Calculated properties

* GaInTe3 (Cmc2_1), [100] axis strained uniaxially by +3%: rVV10 volume 34 Å3/atom
* strontium metavanadate (C2/m): CHGNet 0.3.0+D3(BJ) (machine-learned potential) volume 13 Å3/atom [experimental value: SrV2O6 (Pnma): volume 12.49 Å³/atom (diffraction)]
* omega-zirconium: SCAN+rVV10 volume 23 Å3/atom [experimental value: Zr (Im-3m): volume 23.72 Å³/atom (diffraction)]
* double perovskite WCdBa2O6: DFT (r2SCAN) volume 15 Å3/atom
* InCo2Zr (Immm): DFT-PBEsol volume 15 Å3/atom
* Ge5SSe2Te2 (R3m): DFT-PBEsol volume 23 Å3/atom
* Ga2Tl2Se3Te (R3m), +2.4% equibiaxial strain in (0001): r²SCAN+D3(BJ) volume 30 Å3/atom
* AlCdCuTe3 (Cm): WC volume 29 Å3/atom
* SnCa3F2 (Cmcm), +1.6% equibiaxial strain in (001): PET-MAD-S 1.6 (machine-learned potential) volume 24 Å3/atom
* Co5Ni (P2/m): HISS (remark: doubtful: the cell isn't fully relaxed) volume 12 Å3/atom
* Al2In3P3Sb2 (R3m): HSE12+SOC volume 27 Å3/atom
* scandium monoantimonide (P6_3/mmc): DFT (r2SCAN) volume 26 Å3/atom [experimental value: ScSb (Fm-3m): volume 25.14 Å³/atom (diffraction)]
* Pt2NiIn (P4/mmm): hybrid DFT (HSE06) volume 15 Å3/atom
* HfMgF6 (C2/m): rev-vdW-DF2 volume 16 Å3/atom
* tantalum tetratelluride (P4/mcc), [001] axis strained uniaxially by +1.6%: DFT (LDA) volume 28 Å3/atom [experimental value: unstrained TaTe4 (P4cc): volume 28.89 Å³/atom (diffraction)]
* GeSi4 (I-4m2): DFT-PBEsol volume 21 Å3/atom